{"formula": "PoO2", "sg": "Fm-3m", "xc": "r2SCAN meta-GGA", "volume [Å^3/atom]": 13.5, "observed": "volume = 14.93 Å³/atom (diffraction)"}
{"formula": "SrGeSe2", "sg": "Pmc21", "xc": "r²SCAN+rVV10", "volume [Å^3/atom]": 25.8}
{"formula": "Sr2La2O5", "sg": "Cmcm", "xc": "r2SCAN meta-GGA", "volume [Å^3/atom]": 17.5}
{"formula": "bismuthinite (Bi2S3)", "sg": "Pnma", "xc": "r²SCAN+rVV10", "volume [Å^3/atom]": 25.1, "observed": "volume = 25.36 Å³/atom (diffraction)"}
{"formula": "Bi2Ra3O6", "sg": "I4/mmm", "xc": "r2SCAN meta-GGA", "volume [Å^3/atom]": 20.3}
{"formula": "BaNa4Sb2", "sg": "R-3m", "xc": "r²SCAN+rVV10", "volume [Å^3/atom]": 31.1}
{"formula": "Ru2Ra2O7", "sg": "R-3m", "xc": "r2SCAN meta-GGA", "volume [Å^3/atom]": 14.6}
{"formula": "Mo3KTe3", "sg": "P63/m", "xc": "r2SCAN meta-GGA", "volume [Å^3/atom]": 27.4}
{"formula": "Al8ScCa3", "sg": "P-4m2", "xc": "r2SCAN meta-GGA", "volume [Å^3/atom]": 20.3}
{"formula": "VFe3Si2", "sg": "P-3m1", "xc": "r2SCAN meta-GGA", "volume [Å^3/atom]": 10.8}
{"formula": "LiKS", "sg": "P4/nmm", "xc": "r²SCAN+rVV10", "volume [Å^3/atom]": 21.2}
{"formula": "Al2Mn5B2", "sg": "Cmce", "xc": "r2SCAN meta-GGA", "volume [Å^3/atom]": 11.4}
{"formula": "MnTi3", "sg": "Immm", "xc": "r2SCAN meta-GGA", "volume [Å^3/atom]": 15.2}
{"formula": "Te2Se", "sg": "P63mc", "xc": "r²SCAN+rVV10", "volume [Å^3/atom]": 30.5}
{"formula": "Bi3CuZr5", "sg": "P63/mcm", "xc": "r2SCAN meta-GGA", "volume [Å^3/atom]": 21.9, "observed": "volume = 22.81 Å³/atom (293 K, diffraction)"}
{"formula": "GaZnMg14", "sg": "P-6m2", "xc": "r2SCAN meta-GGA", "volume [Å^3/atom]": 21.3}